Ag$_{2}$PbCdCl$_{6}$ in R3; evGW0@r²SCAN; computed lowest direct band-gap energy E$_{dir}$: 4.957 eV
rock-salt ZnO in Fm-3m; r²SCAN+D3(BJ); highest phonon frequency at q = 0 for the cell used in the calculation: 543.5 cm⁻¹
In$_{2}$SiS in R-3m; GGA-PBEsol (remark: without LO-TO splitting); highest Γ-point phonon frequency: 243 cm⁻¹
Hf2Zr4B3C in C2; r²SCAN; average distance from C to its 6 nearest neighbors: 2.336 Å; average distance from B to its 6 nearest neighbors: 2.400 Å
NaLuAs2O6 in R3; SevenNet-l3i5 (machine-learned potential); formation energy per atom: -1.88 eV/atom
Mn3CdN in Pm-3m; r²SCAN (remark: not the ground state); computed electronic band gap: 0.00 eV
Au$_{4}$AgSn$_{3}$ in Pmm2, +1% uniaxial strain along [001]; GGA-PBEsol; average DOS within approximately ±0.2 eV of the Fermi level: 0.386 states/eV per atom
PdCu3 in Cmcm; AM05; average DOS within approximately ±0.2 eV of the Fermi level: 0.337 states/eV per atom
Ba$_{2}$HgGe in Fm-3m, on the lattice of Sr2HgGe; LDA (remark: without LO-TO splitting); highest Γ-point phonon frequency: 137 cm⁻¹
NaGeAs in R3m; GGA-PBEsol (remark: doubtful: the gap is so narrow that the bands may be inverted); harmonic mean of the directional hole effective masses: 0.363 m_0
BaYCuSe$_{3}$ in Cmcm; WC; computed electronic band gap: 0.96 eV
In$_{2}$PtAg in P4/mmm; r²SCAN; crystallographic density D$_{x}$: 11.86 g/cm3; ⟨d$_{NN}$⟩: 2.909 Å; a-axis length: 4.488 Å; lattice parameter c: 3.704 Å; avg. NN distance at the In site (14 neighbors): 3.098 Å
ordered Ba$_{0.5}$Sr$_{0.5}$SeO$_{3}$ in R-3, +1% uniaxial strain along [1-100]; GGA-PBEsol; strain energy E$_{s}$: 0.354 meV per atom; uniaxial stress (tension positive): 0.652 GPa
ordered Sn$_{0.5}$Ge$_{0.25}$Si$_{0.25}$ in R3m, -1.5% biaxial strain in the (0001) plane; r²SCANh; computed lowest direct band-gap energy E$_{dir}$: 0.683 eV
MgHg$_{2}$MnTe$_{4}$ in P-4m2; r²SCAN+SOC (remark: not the ground state); net spin moment: 0.62 μ_B/atom
ordered Ga$_{0.75}$Al$_{0.25}$P$_{0.25}$As$_{0.75}$ in Pmm2, +1.5% uniaxial strain along [010]; DD-r²SCANH; computed electronic band gap: 1.80 eV
MoNiCu in I4mm; OFR2; formation energy per atom: 0.08 eV/atom
NiPtAu$_{8}$ in P4/m; MACE-MPA-0 (machine-learned potential); formation energy per atom: 0.05 eV/atom
ordered Ga$_{0.5}$Al$_{0.5}$As$_{0.5}$Sb$_{0.5}$ in Pmm2; LDA; cell volume per atom: 25.5 Å3/atom
lithium niobate-type MgTiO$_{3}$; optB88-vdW; computed electronic band gap: 3.33 eV; vs expt.: MgTiO3 (R-3): band gap = 3.7 eV (298 K)
BaBe$_{2}$Sb$_{2}$ in I4/mmm; mBEEF; cell volume per atom: 24.4 Å3/atom
Ag$_{3}$ZnAl$_{6}$ in P-3m1; GGA-PBEsol; cell volume per atom: 16.1 Å3/atom
zinc-blende CdSe, +2.4% biaxial strain in the (110) plane; SCAN+rVV10; strain energy E$_{s}$: 7.633 meV per atom; average of the two in-plane principal stresses (tension taken as positive): 2.012 GPa
1T-HfSe$_{2}$ in P-3m1; HSE06+D3(BJ); computed electronic band gap: 1.16 eV; vs expt.: band gap = 1.1 eV